Computed values

compound  symmetry  system  measured  functional  remark  result
MgZn₃SeTe₃  No. 156  in the MgCd₃SeTe₃ lattice  -  PET-MAD-S 1.6 (machine-learned potential)  -  shear modulus (Hill average) 16.62 GPa; Young's modulus (Hill average) 39.73 GPa; elastic constant C11 42.43 GPa; elastic constant C12 12.45 GPa; elastic constant C13 7.56 GPa; elastic constant C33 55.99 GPa
V2AlC  R-3m  -  V2AlC (211 MAX phase, P63/mmc): Young's modulus = 283 GPa, Poisson's ratio = 0.2; V2AlC (P63/mmc): shear modulus = 116 GPa (polycrystal, ultrasonic speeds of sound), longitudinal speed of sound = 7.989 km/s (polycrystal, ultrasonic speeds of sound), transverse speed of sound = 4.91 km/s (by ultrasonic pulse echo, on a polycrystal)  PET-OMat-S (machine-learned potential)  -  shear modulus (Hill average) 76.06 GPa; Young's modulus (Hill average) 195.4 GPa; energy relative to the P63/mmc structure 71.51 meV/atom; Poisson's ratio (Hill average) 0.285; longitudinal speed of sound in a polycrystal 7.277 km/s; transverse speed of sound in a polycrystal 3.992 km/s
HfV₃O₈  No. 12  -  -  PET-OMat-S (machine-learned potential)  -  shear modulus (Hill average) 107.6 GPa; Young's modulus (Hill average) 277.4 GPa; Poisson's ratio (Hill average) 0.289; longitudinal speed of sound in a polycrystal 7.884 km/s; transverse speed of sound in a polycrystal 4.296 km/s; elastic Debye temperature 643.5 K
WCoPt₆  No. 69  -  -  EAM (force field)  -  shear modulus (Hill average) 60.73 GPa; Young's modulus (Hill average) 168.9 GPa; Poisson's ratio (Hill average) 0.391; longitudinal speed of sound in a polycrystal 4.125 km/s; transverse speed of sound in a polycrystal 1.748 km/s; elastic Debye temperature 239.9 K
Cr₂VNb₂N₅  No. 2  P1̄-type ordering  -  MACE-MPA-0 (machine-learned potential)  -  shear modulus (Hill average) 87.41 GPa; Young's modulus (Hill average) 233.8 GPa; highest zone-centre vibration of the computed cell 556.8 cm⁻¹; energy relative to the C2/m order -25.75 meV/atom; Poisson's ratio (Hill average) 0.337; longitudinal speed of sound in a polycrystal 7.075 km/s
HfTa₂Cu₃Zn₆  No. 35  -  -  PET-OMat-S (machine-learned potential)  -  shear modulus (Hill average) 46.67 GPa; Young's modulus (Hill average) 123.2 GPa; Poisson's ratio (Hill average) 0.319; longitudinal speed of sound in a polycrystal 4.124 km/s; transverse speed of sound in a polycrystal 2.124 km/s; elastic Debye temperature 287.0 K
Ta₅Ti₃  No. 229  -  -  PET-OMat-S (machine-learned potential)  -  shear modulus (Hill average) 21.77 GPa; Young's modulus (Hill average) 62.25 GPa; elastic constant C11 164.3 GPa; elastic constant C12 139.6 GPa; elastic constant C44 31.77 GPa; Poisson's ratio (Hill average) 0.430
NiPdSe₂  No. 58  -  -  MACE-MPA-0 (machine-learned potential)  -  shear modulus (Hill average) 9.59 GPa; Young's modulus (Hill average) 27.82 GPa; Poisson's ratio (Hill average) 0.450; longitudinal speed of sound in a polycrystal 3.710 km/s; transverse speed of sound in a polycrystal 1.119 km/s; elastic Debye temperature 146.2 K
Mn₇Os  No. 139  -  -  SevenNet-0 (machine-learned potential)  -  shear modulus (Hill average) 52.50 GPa; Young's modulus (Hill average) 146.6 GPa; elastic constant C11 276.3 GPa; elastic constant C12 224.8 GPa; elastic constant C13 222.2 GPa; elastic constant C33 246.0 GPa
ScSb2O4Cl  P4/mmm  on the lattice of LuSb2O4Cl  -  DFT (PBEsol)  -  shear modulus (Hill average) 43.48 GPa; Young's modulus (Hill average) 109.0 GPa; elastic constant C11 180.8 GPa; elastic constant C12 101.5 GPa; elastic constant C13 24.01 GPa
TiPdS₂  No. 187  -  -  MACE-MPA-0 (machine-learned potential)  -  shear modulus (Hill average) 26.88 GPa; Young's modulus (Hill average) 72.55 GPa; elastic constant C11 103.6 GPa; elastic constant C12 41.71 GPa; elastic constant C13 57.53 GPa; elastic constant C33 281.4 GPa
Ag₂In₂Te₃S  No. 5  -  -  PET-OMAD-S (machine-learned potential)  -  shear modulus (Hill average) 13.87 GPa; Young's modulus (Hill average) 37.65 GPa; Poisson's ratio (Hill average) 0.357; longitudinal speed of sound in a polycrystal 3.262 km/s; transverse speed of sound in a polycrystal 1.540 km/s; elastic Debye temperature 165.1 K
La3Co2O7  I4/mmm  -  -  MACE-MPA-0 (machine-learned potential)  -  shear modulus (Hill average) 53.93 GPa; Young's modulus (Hill average) 142.3 GPa; elastic constant C11 201.3 GPa; elastic constant C12 95.70 GPa; elastic constant C13 100.9 GPa; elastic constant C33 185.4 GPa
SrPdTl  P-62m  -  -  DFT (PBEsol)  -  shear modulus (Hill average) 23.57 GPa; Young's modulus (Hill average) 62.22 GPa; elastic constant C11 85.66 GPa; elastic constant C12 43.51 GPa; elastic constant C13 46.84 GPa; elastic constant C33 73.25 GPa
TaTiW₂  No. 131  -  -  PET-OMat-S (machine-learned potential)  -  shear modulus (Hill average) 36.60 GPa; Young's modulus (Hill average) 103.6 GPa; highest zone-centre vibration of the computed cell 248.3 cm⁻¹; energy relative to the Fm-3m order 5.333 meV/atom; Poisson's ratio (Hill average) 0.415; longitudinal speed of sound in a polycrystal 4.107 km/s
Hf5Ag3  P4/mmm  -  -  PET-OMat-S (machine-learned potential)  -  shear modulus (Hill average) 45.69 GPa; Young's modulus (Hill average) 120.2 GPa; elastic constant C11 162.8 GPa; elastic constant C12 65.90 GPa; elastic constant C13 90.49 GPa; elastic constant C33 158.2 GPa
Nb3Cr2Mo3  Immm  -  -  MACE-MPA-0 (machine-learned potential)  -  shear modulus (Hill average) 94.51 GPa; Young's modulus (Hill average) 252.7 GPa; Poisson's ratio (Hill average) 0.337; longitudinal speed of sound in a polycrystal 6.587 km/s; transverse speed of sound in a polycrystal 3.265 km/s; elastic Debye temperature 435.7 K
PbSn₄O₉  No. 5  -  -  HSE06 hybrid DFT  doubtful: the cell is unstable against strain in DFT  shear modulus (Hill average) 30.19 GPa; Young's modulus (Hill average) 81.18 GPa; Poisson's ratio (Hill average) 0.344; longitudinal speed of sound in a polycrystal 4.519 km/s; transverse speed of sound in a polycrystal 2.202 km/s; elastic Debye temperature 293.9 K
Cd₂Fe₃Ge  No. 166  -  -  PET-OMat-S (machine-learned potential)  -  shear modulus (Hill average) 42.31 GPa; Young's modulus (Hill average) 110.7 GPa; elastic constant C11 153.4 GPa; elastic constant C12 69.64 GPa; elastic constant C13 65.30 GPa; elastic constant C33 156.1 GPa
ErAuAg  I4mm  -  -  MACE-MPA-0 (machine-learned potential)  -  shear modulus (Hill average) 40.16 GPa; Young's modulus (Hill average) 104.9 GPa; elastic constant C11 117.8 GPa; elastic constant C12 69.01 GPa; elastic constant C13 66.79 GPa; elastic constant C33 185.1 GPa
NbIr₂Co  No. 38  -  -  PET-OMat-S (machine-learned potential)  -  shear modulus (Hill average) 140.6 GPa; Young's modulus (Hill average) 360.8 GPa; energy relative to the Cmcm structure 11.14 meV/atom; Poisson's ratio (Hill average) 0.283; longitudinal speed of sound in a polycrystal 5.467 km/s; transverse speed of sound in a polycrystal 3.006 km/s
SrTaBr7  P21/m  -  -  PET-MAD-S 1.6 (machine-learned potential)  -  shear modulus (Hill average) 3.81 GPa; Young's modulus (Hill average) 9.40 GPa; Poisson's ratio (Hill average) 0.234; longitudinal speed of sound in a polycrystal 1.715 km/s; transverse speed of sound in a polycrystal 1.011 km/s; elastic Debye temperature 96.76 K
FePdNi₆  No. 123  -  -  DFT (PBEsol)  -  shear modulus (Hill average) 98.46 GPa; Young's modulus (Hill average) 257.4 GPa; elastic constant C11 376.3 GPa; elastic constant C12 110.1 GPa; elastic constant C13 182.8 GPa; elastic constant C33 297.7 GPa
Ag₄HgGe₂O₇  No. 9  -  -  MACE-MPA-0+D3(BJ) (machine-learned potential)  -  shear modulus (Hill average) 12.43 GPa; Young's modulus (Hill average) 35.07 GPa; Poisson's ratio (Hill average) 0.410; longitudinal speed of sound in a polycrystal 3.392 km/s; transverse speed of sound in a polycrystal 1.324 km/s; elastic Debye temperature 181.7 K
Mg₃Pd₄Ga₂  No. 164  -  -  PET-MAD-S 1.6 (machine-learned potential)  -  shear modulus (Hill average) 31.68 GPa; Young's modulus (Hill average) 86.27 GPa; elastic constant C11 176.8 GPa; elastic constant C12 87.74 GPa; elastic constant C13 56.98 GPa; elastic constant C33 180.0 GPa
Sc2Fe2Zn  Immm  -  -  PET-OMat-S (machine-learned potential)  -  shear modulus (Hill average) 34.36 GPa; Young's modulus (Hill average) 91.78 GPa; Poisson's ratio (Hill average) 0.336; longitudinal speed of sound in a polycrystal 5.006 km/s; transverse speed of sound in a polycrystal 2.491 km/s; elastic Debye temperature 330.2 K
CoPdNi₅  No. 44  -  -  EAM (force field)  -  shear modulus (Hill average) 65.95 GPa; Young's modulus (Hill average) 174.7 GPa; Poisson's ratio (Hill average) 0.324; longitudinal speed of sound in a polycrystal 5.197 km/s; transverse speed of sound in a polycrystal 2.651 km/s; elastic Debye temperature 390.7 K
BaSrPb₄O₆  No. 38  -  -  SevenNet-l3i5 (machine-learned potential)  -  shear modulus (Hill average) 11.92 GPa; Young's modulus (Hill average) 32.06 GPa; Poisson's ratio (Hill average) 0.345; longitudinal speed of sound in a polycrystal 2.664 km/s; transverse speed of sound in a polycrystal 1.295 km/s; elastic Debye temperature 153.7 K
Lu3O4I  P4/mmm  on the lattice of Lu3O4At  -  r2SCAN meta-GGA  -  shear modulus (Hill average) 29.16 GPa; Young's modulus (Hill average) 74.18 GPa; elastic constant C11 194.5 GPa; elastic constant C12 63.32 GPa; elastic constant C13 4.85 GPa
SiSn  No. 186  -  -  GFN1-xTB (tight binding)  -  shear modulus (Hill average) 22.92 GPa; Young's modulus (Hill average) 61.41 GPa; elastic constant C11 95.63 GPa; elastic constant C12 50.91 GPa; elastic constant C13 42.99 GPa; elastic constant C33 109.9 GPa
TaNb₂VN₄  No. 25  -  -  DFT (PBEsol)  -  shear modulus (Hill average) 237.5 GPa; Young's modulus (Hill average) 578.6 GPa; Poisson's ratio (Hill average) 0.218; longitudinal speed of sound in a polycrystal 8.237 km/s; transverse speed of sound in a polycrystal 4.947 km/s; elastic Debye temperature 752.9 K
Hf₄GaC₃  No. 194  -  -  MACE-MPA-0 (machine-learned potential)  -  shear modulus (Hill average) 122.8 GPa; Young's modulus (Hill average) 299.6 GPa; elastic constant C11 395.7 GPa; elastic constant C12 115.4 GPa; elastic constant C13 96.29 GPa; elastic constant C33 243.4 GPa